Computed values

N1 Ni8 (space group Fm-3m, No. 225), ferromagnetic
functional: vdW-DF-cx
remark: doubtful: it includes the strain energy of another functional's geometry
ΔEf: -0.01 eV atom⁻¹

CrIn (space group Fd-3m)
functional: WC
ΔEf: 0.47 eV atom⁻¹

Ag1 Au4 Pd1 Sn2 (space group Pm, No. 6), Pm ordering, 56% unlike pairs
functional: DFT (PBEsol)
ΔEf: -0.12 eV atom⁻¹

Mo2 Nb1 Te8 W1 (space group Pmm2, No. 25)
functional: PET-OMat-S (machine-learned potential)
remark: doubtful: it includes the strain energy of another functional's geometry
ΔEf: -0.27 eV atom⁻¹

O2 V1 (space group P21/c, No. 14)
functional: revTPSS
remark: doubtful: it includes the strain energy of another functional's geometry
ΔEf: -2.26 eV atom⁻¹
experiment: formation enthalpy -715.94 kJ/mol, or -2.4734 eV/atom (298 K)

Co1 Cu1 (space group Pmma, No. 51)
functional: HSE06 hybrid DFT
remark: doubtful
ΔEf: 0.00 eV atom⁻¹

Pt1 S6 Sn1 W1 (space group P3m1, No. 156)
functional: rev-vdW-DF2
ΔEf: -0.49 eV atom⁻¹

CaTi2In4 (space group I4/mmm)
functional: PET-OMat-S (machine-learned potential)
ΔEf: -0.24 eV atom⁻¹

C2 Hf3 Nb1 Si2 (space group P-3m1, No. 164), P-3m1 ordering, 0% unlike pairs
functional: WC
remark: doubtful: it includes the strain energy of another functional's geometry
ΔEf: -0.81 eV atom⁻¹

Cs3 O8 W1 (space group I-42m, No. 121)
functional: revTPSS
ΔEf: -1.12 eV atom⁻¹

In4 Mg1 O8 Zn1 (space group Amm2, No. 38)
functional: MACE-MPA-0+D3(BJ) (machine-learned potential)
ΔEf: -1.82 eV atom⁻¹

Sb4SeO7 (space group P-1)
functional: r²SCAN+D3(BJ)
remark: doubtful: it includes the strain energy of another functional's geometry
ΔEf: -1.26 eV atom⁻¹

wurtzite-derived Zn2PN3
functional: HSE06 hybrid DFT
remark: doubtful: it includes the strain energy of another functional's geometry
ΔEf: -0.52 eV atom⁻¹

pseudobrookite Ga2TiO5
functional: r2SCAN meta-GGA
ΔEf: -2.54 eV atom⁻¹

Hf1 S3 Se3 Ti1 Zr1 (space group Cm, No. 8)
functional: PET-OMAD-S+D3(BJ) (machine-learned potential)
ΔEf: -1.43 eV atom⁻¹

In1 Pd4 Sn1 (space group Cmmm, No. 65)
functional: DFT (PBEsol)
ΔEf: -0.47 eV atom⁻¹

O4 Rb2 U1 (space group I4/mmm, No. 139)
functional: r2SCAN meta-GGA
ΔEf: -2.84 eV atom⁻¹
experiment: formation enthalpy -1922.7 kJ/mol (298.15 K, solution calorimetry)

Mn5 Ta4 Y1 (space group P4/mmm, No. 123)
functional: PET-OMat-S (machine-learned potential)
ΔEf: -0.13 eV atom⁻¹

Cu1 Te1 (space group P42/mnm, No. 136)
functional: PET-OMat-S (machine-learned potential)
ΔEf: -0.03 eV atom⁻¹
experiment: Cu1 Te1 (Pmmn): formation enthalpy -23.5 kJ/mol (give or take 0.016, at 298 K, from the electromotive force of cells)

In1 S1 Se1 (space group P21/c, No. 14)
functional: DFT (PBEsol)
ΔEf: -0.39 eV atom⁻¹

Au3 Cu1 Sn3 (space group R-3, No. 148)
functional: rev-vdW-DF2
remark: doubtful: it includes the strain energy of another functional's geometry
ΔEf: -0.07 eV atom⁻¹

As1 La1 P1 Ru2 (space group I4mm, No. 107)
functional: DFT (PBEsol)
ΔEf: -0.94 eV atom⁻¹

C1 Ga1 Mo2 (space group R-3m, No. 166)
functional: PBEsol+SOC
remark: doubtful: it includes the strain energy of another functional's geometry
ΔEf: -0.10 eV atom⁻¹

Hf5Mn4Cu (space group P4/mmm)
functional: r2SCAN meta-GGA
remark: doubtful
ΔEf: -0.05 eV atom⁻¹

Ag3 Au8 (space group C2/m, No. 12)
functional: DFT (PBEsol)
ΔEf: -0.05 eV atom⁻¹

Ca1 Co1 Ga2 Mg1 (space group P4/mmm, No. 123)
functional: DFT-LDA
remark: doubtful: it includes the strain energy of another functional's geometry
ΔEf: -0.29 eV atom⁻¹

Cu4 Sc1 Sr2 Y1 Zn4 (space group C2/m, No. 12)
functional: BLYP
remark: doubtful: it includes the strain energy of another functional's geometry
ΔEf: -0.34 eV atom⁻¹

C6F4Br2 (space group P21/c)
functional: rVV10
ΔEf: -0.64 eV atom⁻¹

Pt1 S3 Se1 W1 (space group Pm, No. 6)
functional: RPA@r²SCAN
ΔEf: -0.39 eV atom⁻¹

Hf1 Nb4 Ta3 (space group Cmmm, No. 65)
functional: SCAN
remark: doubtful: it includes the strain energy of another functional's geometry
ΔEf: 0.03 eV atom⁻¹

Ag1 F6 Pt1 (space group R-3, No. 148)
functional: mBEEF
remark: doubtful: it includes the strain energy of another functional's geometry
ΔEf: -1.44 eV atom⁻¹

As1 In4 N1 Sb2 (space group P3m1, No. 156)
functional: r2SCAN meta-GGA
ΔEf: 0.02 eV atom⁻¹